First-principles data

Crystal; Space group; System; lab value; Functional; Result
SeO2; P212121; at 1 GPa; SeO2 (P42/mbc) at ambient pressure: volume = 14.65 Å³/atom (173 K, diffraction); PET-OMAD-S+D3(BJ) (machine-learned potential); volume 13.3 Å³ per atom
CaZrSiGeO7; P1; -2.4% biaxial strain in the (001) plane; -; rigid-ion Morse (force field); "energy relative to the unstrained cell 12.18 meV/atom; mean in-plane stress, positive in tension -6.377 GPa"